First-principles data

| Formula | Symmetry | System | Functional | Remark | Highest zone-center phonon [cm-1] | experimental value |
|---|---|---|---|---|---|---|
| Ta3Ag | Pm-3m | - | r2SCAN | without LO-TO splitting | 193 | - |
| TiW2 | Fmmm | - | EAM (force field) | without LO-TO splitting | 266 | - |
| tetragonal PTO | P4mm | +0.8% (001) biaxial strain | PET-MAD-S 1.6 (machine-learned potential) | without LO-TO splitting | 687 | unstrained PbTiO3 (tetragonal, P4mm): highest zone-centre phonon = 794 cm⁻¹ (single crystal, A1(LO3) mode, Raman) |
| ZnAl | R-3m | - | PBE | without LO-TO splitting | 242 | - |
| CsLiTaNbO6 | R3m | - | MACE-MPA-0 (machine-learned potential) | without LO-TO splitting | 834 | - |
| Al3PSb2 | I-4m2 | - | SevenNet-0 (machine-learned potential) | without LO-TO splitting | 357 | - |
| Li2CuAs | Fm-3m | same cell size and shape as Li2NaAs | SevenNet-0 (machine-learned potential) | without LO-TO splitting | 265 | - |
| SnC2O6 | C222 | - | PBE | without LO-TO splitting | 1127 | - |
| Ga3AsSb2 | Imm2 | -1.6% strain applied along the [100] axis | PBE | without LO-TO splitting | 240 | - |
| RbH2PO3Te | Cm | - | PBEsol | without LO-TO splitting | 2356 | - |
| Ba2PbNb3O9 | P4/mmm | - | SevenNet-0 (machine-learned potential) | without LO-TO splitting | 500 | - |
| HfMo2N3 | P-3m1 | - | MACE-MPA-0 (machine-learned potential) | without LO-TO splitting | 548 | - |
| ScAlN2 | R3m | - | PBEsol | without LO-TO splitting | 687 | - |
| L12 Fe3Ga | Pm-3m | - | PET-OMat-S (machine-learned potential) | without LO-TO splitting | 276 | - |
| omega-niobium metal | - | - | PBEsol | without LO-TO splitting | 202 | - |
| GaAlP2 | P3m1 | -3% strain applied along the [11-20] axis | r2SCAN | without LO-TO splitting | 451 | - |
| FeTeSe | Pmn21 | -0.75% strain applied along the [010] axis | PET-OMat-S (machine-learned potential) | without LO-TO splitting | 277 | - |
| Mo6GaAs | Pm-3 | - | PET-OMAD-S (machine-learned potential) | without LO-TO splitting | 280 | - |
| wurtzite CdS | P63mc | - | PBE+D3 | without LO-TO splitting | 295 | CdS (F-43m): highest zone-centre phonon = 246 cm⁻¹ (film, 4.1 nm, 100 K, in situ resonant Raman) |
| Pb2ZrTiO6 | I4mm | -1.5% biaxial strain in the (001) plane | PBEsol | without LO-TO splitting | 811 | - |
| B2 CoAl | Pm-3m | -1% biaxial strain in the (001) plane | LDA | without LO-TO splitting | 358 | - |
| copper tungsten sulfide | - | two-dimensional (2D) nanosheet | PBEsol | without LO-TO splitting | 455 | - |
| Li2AgHF2 | P-3m1 | - | PBEsol | without LO-TO splitting | 973 | - |
| ZrTa2C3 | P-3m1 | +1.6% strain applied along the [0001] axis | r2SCAN | without LO-TO splitting | 649 | - |
| WSiC2 | P63mc | +3% (0001) biaxial strain | PET-OMat-S (machine-learned potential) | without LO-TO splitting | 697 | - |
| Pb2SeTe | R-3m | -1% (0001) biaxial strain | PET-MAD-S 1.6 (machine-learned potential) | without LO-TO splitting | 120 | - |
| Sc4InN5 | Immm | - | PET-OMat-S+D3(BJ) (machine-learned potential) | without LO-TO splitting | 629 | - |
| SnSi2Ge3 | I-4m2 | (001) biaxial strain, ε_∥ = +3%, ε_⊥ = 0 | LDA | without LO-TO splitting | 371 | - |
| potassium niobium oxide | Pm-3m | - | PET-OMAD-S (machine-learned potential) | without LO-TO splitting | 472 | highest zone-centre phonon = 815 cm⁻¹ (cubic, 1180 K, LO3 mode, IR reflectance) |
| GeAsSe | - | two-dimensional (2D) nanosheet, uniaxial ΔL/L_0 = +2% along the in-plane direction orthogonal to a shortest lattice vector | SevenNet-l3i5 (machine-learned potential) | without LO-TO splitting | 272 | - |
| Sr2NbTiO6 | P4/mmm | - | PBE | without LO-TO splitting | 635 | - |
| LuYNi4Si4 | C2/m | - | SevenNet-l3i5 (machine-learned potential) | without LO-TO splitting | 409 | - |